| Compound | Space group | System | Functional | Remark | Result | lab value |
|---|---|---|---|---|---|---|
| β-C2NiO4 | - | - | PBEsol | - | enthalpy of formation -1.1 eV atom⁻¹ | formation enthalpy = -855.1 kJ/mol, or -1.266 eV/atom (powder) |
| Pb7Sn2 | P-31m | - | MACE-MPA-0 (machine-learned potential) | without LO-TO splitting | highest phonon wavenumber at q = 0 (without LO–TO splitting) 75 1/cm | - |
| Sn3STe5 | P3m1 | - | rev-vdW-DF2 | - | enthalpy of formation -0.2 eV atom⁻¹ | - |
| As7Ga6Sc | R3m | - | r2SCAN | - | electron effective mass 0.08 mₑ | - |
| 21H-CSi | P3m1 | biaxial ε_∥ = +1.5%, (0001) plane | DD-RSH-CAM | - | calculated minimum direct band gap 3.955 eV | unstrained CSi (cubic, F-43m): smallest direct gap = 6.0 eV (300 K) |
| β-BBO (B2BaO4) | - | uniaxially strained by +2% along [0001] | PET-OMat-S (machine-learned potential) | - | volume per atom 15 A^3/atom | unstrained B2BaO4 (R3c): volume = 13.85 Å³/atom (173 K, diffraction) |
| Au2BaO2 | I4_1/amd | - | WC | - | electron effective mass 0.32 mₑ | - |
| In2O4SiZn | C2/m | (001)-plane biaxial strain: +4.5%, cell clamped out of plane | PBEsol | - | DOS near E_F (about ±0.2 eV) 0.059 states/eV per atom; energy relative to the unstrained structure 49.08 meV/atom; average in-plane stress (tensile positive) 12.88 GPa | - |